Within GGA-PBE, Hf2ZrTiN4 [R3m, No. 160] (+0.5% uniaxial strain along [11-20]) is found to have a D(E) averaged from about 0.2 eV below to about 0.2 eV above EF of 0.313 states/eV per atom. hcp Co [P63/mmc] (+0.8% biaxial strain in the (0001) plane) was studied in GGA-PBEsol, where its D(E) averaged from about 0.2 eV below to about 0.2 eV above EF equals 0.828 states/eV per atom, its degree of spin polarisation around EF equals -63.18 %, its highest spin moment of any atom equals 1.666 μ_B, its E(ε) − E(0) equals 2.289 meV atom⁻¹ and its average in-plane normal stress (+ tensile, − compressive) equals 4.139 GPa. As measured, unstrained Co (P63/mmc) has an ordered moment of 1.71 μB (powder, for Co). Within PET-OMAD-S (machine-learned potential), HfWO4 [Pmmm] is found to have a mean atomic volume of 11.8 Å³/atom. Within LDA, stannite CZGeSe [I-42m, No. 121] (+3% biaxial strain in the (001) plane) is found to have an E(ε) − E(0) of 8.949 meV atom⁻¹ and an average in-plane normal stress (+ tensile, − compressive) of 2.277 GPa. TaNbB2 [Amm2, No. 38] (+2% uniaxial strain along [100]) was studied in r2SCAN+rVV10, where its D(E) averaged from about 0.2 eV below to about 0.2 eV above EF equals 0.204 states/eV per atom. Within r²SCAN, Ga5InP6 [P3m1, No. 156] is found to have a ΔHf of -0.47 eV per atom. TiWAl6 [P4/mmm, No. 123] (-2.4% biaxial strain in the (001) plane) was studied in GGA-PBE (remark: without LO-TO splitting), where its maximum zone-center phonon frequency (no LO-TO splitting) equals 399 cm⁻¹. Pb3ZrTi2O9 [Pm, No. 6] (-0.8% uniaxial strain along [001]) was studied in GGA-PBEsol, where its E(ε) − E(0) equals 0.445 meV atom⁻¹ and its tension-positive uniaxial stress equals -1.335 GPa. Within GGA-PBE, theta-CuGa2 (+1.5% uniaxial strain along [110], other dimensions held) is found to have a D(E) averaged from about 0.2 eV below to about 0.2 eV above EF of 0.277 states/eV per atom, a mean Fermi speed of 10.81 10⁵ m/s, an E(ε) − E(0) of 1.407 meV atom⁻¹ and a tension-positive uniaxial stress of 1.896 GPa. cuprite red copper oxide (+1.5% uniaxial strain along [110]) was studied in GW (G₀W₀@PBE), where its calculated direct gap Eg,dir equals 1.045 eV. Experimentally, unstrained Cu2O (Pn-3m) has a band gap of 2.1 eV (direct). Within SevenNet-l3i5 (machine-learned potential), RuIrCuAg [P4mm, No. 99] is found to have a ΔHf of 0.16 eV per atom. Within HSE, ScNbO4 (scandium orthoniobate) [P-4m2, No. 115] (on the lattice of YNbO4) is found to have a calculated bandgap energy of 3.27 eV. When ScNbO4 (P2/c) is measured, the optical gap is 4.8 eV (from a fit with excitons, not a Tauc plot, at room temperature, by diffuse reflectance, on a powder). Within HSE03, cubic perovskite potassium metaniobate is found to have a calculated bandgap energy of 2.50 eV. Within MACE-MPA-0 (machine-learned potential), GdCuSn [P63mc] (+2% uniaxial strain along [1-100]) is found to have a mean atomic volume of 22.5 Å³/atom. ZnSnO3 (zinc tin trioxide) [Pnma, No. 62] was studied in GLLB-SC (remark: doubtful), where its directional harmonic mean hole mass ⟨1/mh*⟩⁻¹ equals 2.438 m₀. Rb2MnTe2 [Ibam, No. 72] (-2.25% biaxial strain in the (001) plane, other dimensions held) was studied in GGA-PBE, where its magnetic moment equals 1.00 μB per atom. Within non-SCC DFTB (tight binding), orthorhombic tridymite (silicon(IV) oxide) [C222_1, No. 20] (+2.4% biaxial strain in the (001) plane, other dimensions held) is found to have an E(ε) − E(0) of 3.884 meV atom⁻¹ and an average in-plane normal stress (+ tensile, − compressive) of 1.882 GPa. Cd3SeTe2 [C222, No. 21] (-1.5% biaxial strain in the (100) plane) was studied in r²SCAN, where its calculated direct gap Eg,dir equals 0.617 eV. Within CHGNet 0.3.0 (machine-learned potential), Cd2InSbO2 [I4/mmm] (at 2.5 GPa) is found to have a mean atomic volume of 19.4 Å³/atom. Al3B5N8 [Cm] (-2% uniaxial strain along [100]) was studied in PET-OMat-S (machine-learned potential), where its E(ε) − E(0) equals 5.019 meV atom⁻¹ and its tension-positive uniaxial stress equals -10.31 GPa. L12 TiPt3 [Pm-3m] (+1.2% biaxial strain in the (001) plane) was studied in MS2, where its D(E) averaged from about 0.2 eV below to about 0.2 eV above EF equals 0.335 states/eV per atom and its mean Fermi speed equals 2.949 10⁵ m/s. Within PBE+SOC, a nanosheet of PtSe2 (platinum(IV) selenide) is found to have a valence band maximum below the vacuum level of 5.53 eV. Within optB88-vdW, Pt2Ni2GeSi3 [Pm, No. 6] (+0.8% biaxial strain in the (001) plane) is found to have a D(E) averaged from about 0.2 eV below to about 0.2 eV above EF of 0.234 states/eV per atom. RuIr3O8 [C2/m, No. 12] was studied in LDA, where its D(E) averaged from about 0.4 eV below to about 0.4 eV above EF equals 0.452 states/eV per atom.